Simulation summary

We ran HSE06+BSE on CaGeC₂O₆ (space group R-3, No. 148) (lattice parameters set to CaSnC₂O₆ values) and found that its ground-state direct-exciton binding energy is 1.104 eV, its energy of the first bright exciton is 4.242 eV, its optical absorption threshold at 10 per micron is 4.023 eV, its reflectance at 589 nm is 11.70 % and its refractive index n (λ = 589 nm) is 2.040.
We ran MGGAC on MgCoPt2B (space group P4/mmm) (on the lattice of MgCoNi2B) and found that its density of states N(E) averaged over approximately EF ± 0.2 eV is 0.373 states/eV per atom, its spin polarisation of the electronic states near the Fermi level is -23.55 % and its highest spin magnetic moment among all atomic sites is 1.221 μB.
When IrNi5Cu4 (space group P4/mmm) is calculated with r²SCAN, the density of states N(E) averaged over approximately EF ± 0.2 eV is 1.180 states/eV per atom.
When ScCo₃B₂ (space group P6/mmm, No. 191) (shear strain of +1.5% between the [11-20] and [0001] directions) is calculated with PET-OMat-S (machine-learned potential), the strain energy is 1.088 meV atom⁻¹ and the σ_shear is 2.244 GPa.
We ran HSE06 on Be2SeS (space group P-4m2) and found that its computed minimum vertical band gap is 3.676 eV.
When Cs₂GeCl₅Br (space group I4mm, No. 107) (under uniaxial strain of +3% in the [001] direction) is calculated with HSE06, the a is 7.460 Å, the cell parameter along the c axis is 10.79 Å, the theoretical density is 3.294 g/cm^3, the average nearest-neighbour interatomic distance is 2.644 Å, the shortest Cl–neighbor distance in the first coordination shell is 2.303 Å and the maximum first-shell Cl–neighbour separation r_max is 2.304 Å.
When FeTeCl₇ (space group P1, No. 1) is calculated with r2SCAN+D3(BJ), the atomic volume is 28.1 Å³ per atom. When it is measured, the volume is 29.35 Å³/atom (diffraction).
When MnFePt₂Ni₄ (space group Pmm2, No. 25) (+1.6% (001) biaxial strain) is calculated with GGA-PBEsol, the atomic volume is 12.2 Å³ per atom.
When Au₂ZnGa₃ (space group P4₂/mcm, No. 132) is calculated with PBEsol+D3(BJ), the density of states N(E) averaged over approximately EF ± 0.4 eV is 0.349 states/eV per atom.
When CrCo₄Al₃ (space group P4/mmm, No. 123) is calculated with LDA+SOC, the density of states N(E) averaged over approximately EF ± 0.2 eV is 0.706 states/eV per atom, the highest spin magnetic moment among all atomic sites is 1.437 μB and the maximum absolute m_orb over all atomic sites is 0.022 μB.
When C₄N₅S₃ (space group P-1, No. 2) is calculated with r2SCAN+rVV10, the atomic volume is 13.3 Å³ per atom. In the lab, C4N5S3 (P-1) shows a volume of 14.26 Å³/atom (293 K, diffraction).
We ran HISS on C16H6F4N2O2 (space group P21/c) (at 4 GPa) (remark: doubtful) and found that its mh* (harmonic average over directions) is 2.964 m0.
We ran MACE-MPA-0 (machine-learned potential) on ordered Al₀.₅Ga₀.₅ (space group R-3m, No. 166) (-0.5% (0001) biaxial strain) and found that its strain energy is 0.232 meV atom⁻¹ and its average of the two in-plane principal stresses (tension taken as positive) is -0.440 GPa.
When Ag₄WO₅ (space group I4/m, No. 87) is calculated with r²SCAN, the theoretical density is 8.353 g/cm^3, the average nearest-neighbour interatomic distance is 2.074 Å, the a is 8.508 Å, the cell parameter along the c axis is 3.819 Å and the average distance from the W site to its 6 nearest neighbors is 1.923 Å.
When ZrIrGa₅ (space group P4/mmm, No. 123) (+2% (001) biaxial strain) is calculated with r²SCAN (remark: doubtful), the strain energy is 7.985 meV atom⁻¹.
When Sr₂ZrTaO₆ (space group Fm-3m, No. 225) (under uniaxial strain of -0.5% in the [110] direction) is calculated with r2SCAN+SOC, the density of states N(E) averaged over approximately EF ± 0.2 eV is 0.197 states/eV per atom.